At the r2SCAN level, Ca3AlO (space group Pm-3m, #221) shows a heat of formation of -1.41 eV per atom.

At the mBJ level, TlKHgTe (space group F-43m) shows a CBM effective mass of 0.41 m₀.

According to r2SCAN, Mo2Ru3Ag2Rh (space group Amm2) has a mean atomic volume of 14.8 Å3/atom.

At the r2SCAN level, TiWGe4 (space group F222, #22) shows an a of 4.886 Å, a cell length b of 8.685 Å, a c-axis lattice parameter of 8.775 Å, a density of 9.316 g/cm³ and a mean nearest-neighbour distance of 2.576 Å.

At the HSE06+D3(BJ) level, ZnAl2S4 (space group R-3m) shows a mean atomic volume of 19.4 Å3/atom. Measurements on ZnAl2S4 (Fd-3m) find a volume of 17.88 Å³/atom (diffraction).

According to PET-MAD-S 1.6 (machine-learned potential), MgSnF6 (space group Fm-3m, #225) (remark: without LO-TO splitting) has a top zone-centre optical mode of 663 cm-1.

At the r²SCAN+D3(BJ)-ATM level, ordered K0.25Rb0.75F2 (space group Immm, #71) shows a mean atomic volume of 17.9 Å3/atom.

At the HSE06 level, LaTlSe2 (space group R-3m, #166) shows a calculated energy band gap of 2.23 eV.